Simulation summary

| Compound | Symmetry | System | Theory | Remark | Result | experimental value |
|---|---|---|---|---|---|---|
| SrRhZn | P6̄m2, no. 187 | - | GGA-PBEsol | - | electronic density of states near the Fermi level (within about 0.2 eV) 0.346 states/eV per atom; average electron speed at the Fermi level 6.814 10⁵ m/s; G_H 25.30 GPa; isotropic Young's modulus in the Voigt–Reuss–Hill (VRH) scheme 67.06 GPa; C11 123.9 GPa; C12 78.33 GPa | - |
| Eu₄SSe₂Te | Cmmm, no. 65 | - | GGA-PBEsol | - | mean atomic volume 27.2 Å3/atom | - |
| Nb5Ga | P2/m | +1.5% uniaxial strain along [100] | optPBE-vdW | - | electronic density of states near the Fermi level (within about 0.2 eV) 0.890 states/eV per atom | - |
| Ga₂AlPSb₂ | P3m1, no. 156 | uniaxial strain ε = +0.75% along [11̄00] | r²SCAN | - | mean atomic volume 26.2 Å3/atom | - |
| LiMgH3 | R3c | - | r2SCAN+D3(BJ) | - | static k value 9.7 | - |
| Ti3Ta2NbV3Ru3 | Cmm2 | - | r²SCAN | without LO-TO splitting | maximum zone-center phonon frequency (no LO-TO splitting) 319 cm⁻¹ | - |
| LuSeF | P4/nmm, no. 129 | - | LDA | - | theoretical E_g 1.00 eV | - |
| Mg₂BeHg₃Te₆ | P3m1, no. 156 | - | PET-OMat-S (machine-learned potential) | - | mean atomic volume 33.8 Å3/atom | - |
| Pt3Cu2 | R-3m | at 12 GPa | GGA-PBEsol | - | electronic density of states near the Fermi level (within about 0.2 eV) 0.789 states/eV per atom | - |
| Ba₂SrCaAg | P4/mmm, no. 123 | - | GGA-PBEsol | - | bulk resistivity × MFP, basal plane 36.87 10⁻¹⁶ Ω m²; bulk resistivity × MFP, c direction 36.49 10⁻¹⁶ Ω m²; Voigt-Reuss-Hill Poisson ratio ν_VRH 0.284; longitudinal wave velocity of the polycrystalline aggregate 2.815 km s⁻¹; speed of sound (shear waves, polycrystal) 1.545 km s⁻¹; Debye temperature from elastic wave velocities 140.6 K | - |
| Ag₂Pd₃Zn | P4/mmm, no. 123 | - | GGA-PBEsol | - | intrinsic resistivity at 300 K 2.7 uOhm cm | - |
| Ga | Cmcm, no. 63 | external pressure of 12 GPa | LDA+SOC | doubtful | average electron speed at the Fermi level 15.49 10⁵ m/s | - |
| LiHf₂Ti | P4/mmm, no. 123 | - | HSE06 | - | K_0 61 GPa | - |
| Nb3SeTe8 | C2/m | +1.12% shear strain between [100] and [010] | r²SCAN | - | electronic density of states near the Fermi level (within about 0.4 eV) 0.636 states/eV per atom | - |
| MnNi₅Sn₂N₂ | I4/mmm, no. 139 | - | GGA-PBEsol | - | electronic density of states near the Fermi level (within about 0.4 eV) 0.548 states/eV per atom; spin polarization ratio near the Fermi energy 11.11 %; G_H 62.59 GPa; isotropic Young's modulus in the Voigt–Reuss–Hill (VRH) scheme 169.5 GPa; largest normal-mode wavenumber at the simulation cell's Brillouin-zone center 612.6 cm⁻¹; maximum local spin moment 2.265 Bohr magnetons | - |
| Ta₂NbV₃Mn₆ | Cmmm, no. 65 | (010) in-plane biaxial strain of +3% | HSE12 | - | mean atomic volume 13.3 Å3/atom | - |
| Zn₂VO₄ | Fd3̄m, no. 227 | - | r2SCAN+D3(BJ)-ATM | - | theoretical E_g 0.00 eV | - |
| CaF2-type PtAl₂ | - | uniaxial strain ε = -3.6% along [001] | LDA | - | mean atomic volume 16.7 Å3/atom | unstrained PtAl2 (Fm-3m): volume 17.20 Å³/atom (diffraction) |
| TaAl₂W₃ | P4/mmm, no. 123 | - | PET-OMat-S (machine-learned potential) | - | mean atomic volume 16.1 Å3/atom | - |
| MoSe₂ | P4₂/mnm, no. 136 | - | r²SCAN | - | minimum optical phonon frequency ω_min at the Γ point (imaginary modes negative) -45.05 cm⁻¹ | - |
| Al4Si4AsP3 | Cm | - | SOGGA | - | m_h* (harmonic average over directions) 0.270 m_e | - |
| rocksalt GeC | - | - | GFN1-xTB (tight binding) | - | mean atomic volume 10.6 Å3/atom | - |
| Sr₃Ca₃SnS₈ | R3̄m, no. 166 | - | r²SCAN | - | minimum optical phonon frequency ω_min at the Γ point (imaginary modes negative) 73.42 cm⁻¹; mean electronic dielectric constant ε_∞ 4.510; static refractive index n(0) averaged over directions 2.124 | - |
| Ga₂TeSe | P4mm, no. 99 | - | r²SCAN | - | bulk resistivity × MFP, basal plane 9.402 10⁻¹⁶ Ω m²; bulk resistivity × MFP, c direction 115.7 10⁻¹⁶ Ω m² | - |
| Sc₂SiO₅ | Cmc2₁, no. 36 | - | MACE-MPA-0 (machine-learned potential) | - | minimum optical phonon frequency ω_min at the Γ point (imaginary modes negative) 96.85 cm⁻¹ | - |
| BeGaAlTe₄ | I4̄, no. 82 | - | PBEsol+D3(BJ)-ATM+SOC | without LO-TO splitting | maximum zone-center phonon frequency (no LO-TO splitting) 484 cm⁻¹ | - |
| CoSi | C2/m, no. 12 | in the unit cell of PtSi | LDA (VWN) | - | electronic density of states near the Fermi level (within about 0.2 eV) 0.817 states/eV per atom; average electron speed at the Fermi level 3.426 10⁵ m/s | - |
| ScZn₂ | Cmmm, no. 65 | - | r²SCAN | - | mean atomic volume 17.1 Å3/atom | - |
| Ba₆Bi₂SbBr₃ | C2/m, no. 12 | - | GGA-PBEsol | - | mean atomic volume 41.0 Å3/atom | - |
| NbPd₄ | I4/m, no. 87 | (001) in-plane biaxial strain of -0.5% | r2SCAN-L | - | electronic density of states near the Fermi level (within about 0.2 eV) 0.771 states/eV per atom; energy difference ΔE with respect to the unstrained lattice 0.444 meV per atom; average in-plane stress (tensile positive) -0.883 GPa | - |
| L12 PdCu₃ | - | - | r2SCAN+rVV10 | doubtful | average electron speed at the Fermi level 6.701 10⁵ m/s | - |
| BaSnS3 | C2/m | - | HSE06 | - | mean atomic volume 26.2 Å3/atom | - |